Simulation summary

Compound  Space group  System  Method  Remark  Result  experimental value
cubic Na3SbO3  #217  neutral V_Sb, 28-atom cell  DFT (PBEsol)  -  calculated maximum bandgap in the neighbourhood of the Fermi energy 2.261 eV; calculated gap between the highest occupied and lowest unoccupied levels 0.000 eV  -
rhombohedral FeBr3  #148  under -2.4% of biaxial strain in the (0001) plane  rVV10  -  largest atomic spin magnetic moment 3.586 μ_B  unstrained FeBr3 (R-3): ordered moment = 4.9 μB (single crystal, for Fe, 4.8 K, single-crystal neutron diffraction)
rhombohedral ScAlSb2  #160  (11-20) facet, 8.9 Å film  DFT (PBE)  doubtful: the cells may differ in a second way, such as a distortion that only some of them made, so their differences needn't come from the stated change  electron affinity 4.66 eV  -
tetragonal Li2GaAlTe4  #82  neutral V_Al, 32-atom cell  PBE+D3(BJ)  -  calculated maximum bandgap in the neighbourhood of the Fermi energy 1.044 eV; calculated gap between the highest occupied and lowest unoccupied levels 0.000 eV  -
trigonal ordered Ga0.75Al0.25N  #156  Mg_Al, 1 in 4  DFT (PBEsol)  -  a 3.180 angstrom; lattice parameter c 10.32 angstrom; average of the 4 shortest interatomic distances from the doping site 2.035 angstrom; change in average atomic volume 1.302 %  -
B1 NaCl  -  (110) facet, 7.9 Å film  PET-MAD-S 1.6 (machine-learned potential)  -  specific surface energy 0.39 J/m^2  NaCl (Fm-3m): surface energy = 0.3 J/m² (single crystal)
corundum-type In2O3  -  (0001) facet, 9.8 Å film  r2SCAN+rVV10  -  ionization potential (IP) 6.69 eV  In2O3 (Ia-3): ionisation energy = 8.15 eV
monoclinic ordered AlAs0.75Sb0.25  #8  (010) facet, 10.4 Å film  DFT (PBE)  -  average distance from each atom to its closest neighbor 2.490 angstrom; z_max − z_min of the slab's atomic positions 9.192 angstrom; minimum interatomic distance 2.438 angstrom  -
CdMgS2  P3m1  -  HSE06@PBE  -  calculated maximum bandgap in the neighbourhood of the Fermi energy 2.915 eV; calculated gap between the highest occupied and lowest unoccupied levels 2.915 eV  -
W6Mo  R-3  -  MS2  -  calculated band-gap energy 0.00 eV  -
wurtzite AlAs  -  (11-20) facet, 4.0 Å film  MS2  -  calculated minimum vertical band gap 2.441 eV  bulk AlAs (zincblende, F-43m): smallest direct gap = 3.03 eV (300 K, excitonic gap, photoluminescence)
HfSnS2Se2  -  freestanding sheet  DFT (LDA)  doubtful  work function Φ 6.13 eV  -
cubic MgCNi3  #221  neutral V_C, 35-atom cell  DFT (r2SCAN)  -  near-Fermi-level density of states (DOS, window half-width ≈ 0.4 eV) 0.598 states/eV per atom; spin polarisation of the electronic states near the Fermi level -11.99 %; M_tot per cell 5.231 μ_B; largest atomic spin magnetic moment 0.358 μ_B  -
SnReS4  P-6m2  Sb substituting for S (next to 3 Re), 1 in 16  optB88-vdW  -  near-Fermi-level density of states (DOS, window half-width ≈ 0.4 eV) 0.362 states/eV per atom  -
spinel CdAl2S4  -  neutral V_S, 28-atom cell  hybrid DFT (HSE06)  -  calculated maximum bandgap in the neighbourhood of the Fermi energy 2.016 eV; calculated gap between the highest occupied and lowest unoccupied levels 2.016 eV  undoped CdAl2S4 (tetragonal, I-4): band gap = 4.2 eV (approximate)
Ni2GaSb  Pmn21  (100) surface, 3.7 Å film  DFT (PBE)  -  work function Φ 4.43 eV  -
rhombohedral Lu4ScGaAl2O12  #146  -  DFT (PBE)  -  electron effective mass 0.45 m₀  -
rhombohedral Ti2NbTa2C5  #160  -  DFT (r2SCAN)  -  near-Fermi-level density of states (DOS, window half-width ≈ 0.4 eV) 0.279 states/eV per atom  -
MgCl2  -  freestanding sheet  r2SCAN+D3(BJ)  -  ionization potential (IP) 8.64 eV  -
orthorhombic Sc3AlIn2N6  #25  -  DFT (PBEsol)  -  crystal density 5.843 g/cm3; average distance from each atom to its closest neighbor 2.202 angstrom; a 3.162 angstrom; b 4.527 angstrom; lattice parameter c 9.439 angstrom; mean bond length at the In site for 6-fold coordination 2.262 angstrom  -
VO2(B)  C2/m  (100) surface, 17.2 Å film  DFT (PBE)  -  calculated band-gap energy 0.00 eV  VO2 (C2/m): band gap = 0.6 eV (give or take 0.1, in a phase that strain holds, at an unstated temperature, by infrared spectroscopy and ellipsometry, on a twinned crystal)
orthorhombic ordered Ta0.5Nb0.5P  #44  -  PET-MAD-S 1.6 (machine-learned potential)  -  average volume per atom 15.8 Å³/atom  -
trigonal Sn2GeSTe2  #156  (11-20) facet, 4.2 Å film  DFT (PBEsol)  -  electron affinity 3.81 eV  -
tetragonal Sr2HfTiO6  #87  (100) facet, 11.3 Å film  MACE-MPA-0 (machine-learned potential)  -  specific surface energy 1.02 J/m^2  -
L11 PtCu  R-3m  neutral Pt vacancy, 32-atom cell  DFT (PBE)  -  average displacement of first-nearest-neighbor atoms away from the defect site -0.047 angstrom; largest displacement of a host atom 0.052 angstrom  -
cubic NiAsSe  #198  (001) facet, 11.8 Å film  DFT (r2SCAN)  -  near-Fermi-level density of states (DOS, window half-width ≈ 0.2 eV) 0.469 states/eV per atom  -
trigonal Ge  #164  Al_Ge, 1 in 36  PET-OMat-S (machine-learned potential)  -  energy of substitution 0.23 eV  -
fcc Tc  -  (001) facet, 7.7 Å film  DFT (LDA)  doubtful: it includes the strain energy of another functional's geometry  specific surface energy 3.53 J/m^2  -
tetragonal GeO2  #96  (100) facet, 7.5 Å film  DFT (PBEsol)  -  electron affinity 5.05 eV  -
Au5CuSn6  C2/m  neutral Sn vacancy (next to 6 Au), 36-atom cell  DFT (PBEsol)  -  near-Fermi-level density of states (DOS, window half-width ≈ 0.4 eV) 0.403 states/eV per atom  -
orthorhombic Co2Cu2Al  #44  (110) facet, 8.3 Å film  DFT (PBEsol)  -  net magnetic moment μ 0.56 μ_B/atom  -
monoclinic Li3Al2GaO6  #12  (010) facet, 8.5 Å film  DFT (PBEsol)  -  calculated minimum vertical band gap 3.414 eV  -